First-principles data

GeBiInTe4, 2D sheet, in-plane strain: -1%, biaxial by PBE0 => calculated direct band gap 1.679 eV
CdI2-type PtSe2, +1% (0001) biaxial strain by r2SCAN => near-Fermi-level density of states (DOS, window half-width ≈ 0.2 eV) 0.196 states/eV per atom, mean carrier speed at the Fermi energy 4.775 10⁵ m/s
InAlO3 in P6_3/mmc, no. 194 by HSE06@PBE => calculated direct band gap 4.549 eV
tetragonal BaO2 in I4/mmm, no. 139 by MACE-MPA-0 (machine-learned potential) => V/N 17 A^3/atom; vs experimental value: volume = 16.52 Å³/atom (diffraction)
rutile WO2 by r2SCAN (remark: doubtful: it includes the strain energy of another functional's geometry) => E_form -2.0 eV per atom; vs experimental value: WO2 (P21/c): formation enthalpy = -589.9 kJ/mol
Ni3Zn2Ga in P4/mmm, no. 123 by PBE => E_form -0.3 eV per atom
LaCu2 in P6/mmm, no. 191 by PBEsol => V/N 20 A^3/atom; vs experimental value: volume = 20.76 Å³/atom (diffraction)
WMoS3Se in Cm, no. 8 by r2SCAN+rVV10 (remark: doubtful) => CBM effective mass 0.59 mₑ
Sb4Se3Te3, 2D sheet, in-plane strain: -1.5%, biaxial by PBEsol => calculated direct band gap 0.578 eV
Pb3Hg2S5 in C2/m, no. 12 by MACE-MPA-0 (machine-learned potential) => V/N 25 A^3/atom
LuTaO4 in P-4m2 by PBEsol (remark: without LO-TO splitting) => highest phonon wavenumber at q = 0 (without LO–TO splitting) 672 cm-1
Rb2CrVF10 in Pmc2_1, no. 26 by PBE+U => a-axis lattice constant 5.711 angstrom, lattice parameter b 7.879 angstrom, c 10.55 angstrom
Ga5AlN3Sb3 in P3m1, no. 156 by PBE => V/N 20 A^3/atom
Si2N2O in Cmc2_1, no. 36 by PBEsol => D_calc 2.784 g/cm3, mean distance to the closest neighbouring atom 1.667 angstrom, a-axis lattice constant 8.910 angstrom, lattice parameter b 5.516 angstrom, c 4.864 angstrom, average distance from the Si site to its 4 nearest neighbors 1.704 angstrom; vs experimental value: density = 2.84 g/cm³ (sinoite, calculated from X-ray cell), a = 8.871, b = 5.491, c = 4.85 Å (diffraction, on the paper's own axes)
KNaGeF6 in F-43m, -1.5% biaxial strain in the (001) plane by SCAN => V/N 14 A^3/atom
PbSiC2 in I-42d, no. 122, lattice parameters set to SnSiC2 values by PET-MAD-S 1.6 (machine-learned potential) => G_Hill 107.0 GPa, modulus of elasticity (Hill average) 275.1 GPa, c11 305.6 GPa, c12 172.5 GPa, c13 167.0 GPa, c33 296.8 GPa